First-principles data

When AgY2Cd [Fm-3m, #225] is calculated with PET-OMAD-S (machine-learned potential), the longitudinal acoustic velocity (polycrystalline average) is 3.669 km s⁻¹, the transverse elastic wave velocity in the polycrystal is 1.786 km s⁻¹ and the ΘD (elastic) is 207.1 K.

When CoNi2 [I4/mmm] (-0.5% biaxial strain in the (001) plane) is calculated with mBEEF, the magnetic moment per atom is 1.06 μB/atom.

We ran rVV10 on carbon ditelluride [Pa-3, #205] and found that its cell volume per atom is 34.8 A^3/atom.

We ran r2SCAN meta-GGA on Ni2TaB2 [I4/mmm, #139] (constrained to the HfNi2B2 lattice) and found that its calculated VBM–CBM gap is 0.00 eV.

When TeO2 [Fdd2] is calculated with rMS-RPBEl, the cell volume per atom is 17.7 A^3/atom. Measurements on TeO2 (P41212) find a volume of 14.70 Å³/atom (diffraction).

We ran DFT (PBEsol) on ordered Ta0.375Nb0.625 [P4/mmm, #123] (remark: without LO-TO splitting) and found that its highest-frequency Γ mode without LO–TO splitting is 211 cm⁻¹.

We ran HSE06+D3(BJ) on SbAsS2F2 [Pmn21, #31] (remark: without LO-TO splitting) and found that its highest-frequency Γ mode without LO–TO splitting is 409 cm⁻¹.

When SnHgLi2SeTe3 [Cm, #8] is calculated with MACE-MPA-0 (machine-learned potential), the VRH shear modulus G is 9.41 GPa, the isotropic Young's modulus in the Voigt–Reuss–Hill (VRH) scheme is 24.88 GPa, the Poisson's ratio (Voigt–Reuss–Hill average) is 0.323, the longitudinal acoustic velocity (polycrystalline average) is 2.639 km s⁻¹, the transverse elastic wave velocity in the polycrystal is 1.351 km s⁻¹ and the ΘD (elastic) is 141.9 K.

When TiHf2S6 [R-3, #148] is calculated with HSE06+D3(BJ), the cell volume per atom is 19.9 A^3/atom.

When ZrLi2RbKTe4 [P2, #3] is calculated with DFT (PBEsol), the ΔEf is -0.98 eV atom⁻¹.

When Ti3MoCuNi [I4/mmm] is calculated with MS-B86bl (remark: doubtful: it includes the strain energy of another functional's geometry), the ΔEf is -0.20 eV atom⁻¹.

We ran r2SCAN meta-GGA on ordered Mg0.6Zn0.4O [I4/mmm, #139] (under 12 GPa) and found that its calculated minimum vertical band gap is 4.395 eV.